DFT results

ReMoO6 [P4/nmm] (-1.5% isotropic strain within the (001) plane) was studied in r²SCAN, where its volume equals 13 Å³/atom.
ordered Ge0.25Si0.75O2 [Cmmm] (+0.5% isotropic strain within the (001) plane) was studied in GGA-PBEsol, where its volume equals 8 Å³/atom.
Within GGA-PBE, ordered Hg0.5Zn0.5Se [P3m1] (uniaxial strain ε = -1% along [0001]) is found to have a volume of 27 Å³/atom.
ZrMoIr2Si2 [Pmc21] (at 4 GPa) was studied in CHGNet 0.3.0 (machine-learned potential), where its volume equals 15 Å³/atom.
Within CHGNet 0.3.0 (machine-learned potential), CuGe3Te4 [Cmmm] (+1.6% uniaxial strain along [001]) is found to have a volume of 25 Å³/atom.
ReMnPt4Ga2 [R-3m] was studied in GGA-PBEsol, where its volume equals 15 Å³/atom.
Within GFN1-xTB (tight binding), rock-salt bismuth monoselenide is found to have a volume of 26 Å³/atom. Measurements on it find a volume of 26.87 Å³/atom (diffraction).
Li4In2GaAs [R-3m] (uniaxial strain ε = +1.6% along [11-20]) was studied in GGA-PBEsol, where its volume equals 17 Å³/atom.
Within MACE-MPA-0 (machine-learned potential), ZrTaPtZn [P4mm] is found to have a volume of 17 Å³/atom.
Within GGA-PBE, ordered Ba0.5Sr0.5NbO3 [Fm-3m] (-2.25% isotropic strain within the (001) plane) is found to have a volume of 13 Å³/atom.
FeB-type titanium monosilicide (+0.75% isotropic strain within the (001) plane) was studied in GGA-PBE, where its volume equals 15 Å³/atom.
Within PBE+D3(BJ), MoSSe [P-6m2] is found to have a volume of 18 Å³/atom.
Lu2AsBi [R-3m] was studied in GGA-PBEsol, where its volume equals 25 Å³/atom.
Within GGA-PBEsol, Mn2CoCuSb2 [P-4m2] (+1.5% biaxial strain in the (100) plane) is found to have a volume of 17 Å³/atom.
SrAlSiH [P3m1] was studied in GGA-PBEsol, where its volume equals 18 Å³/atom.
ScPb2TaO6 [P4/mmm] (started as P4/mmm) was studied in SevenNet-l3i5 (machine-learned potential), where its volume equals 14 Å³/atom.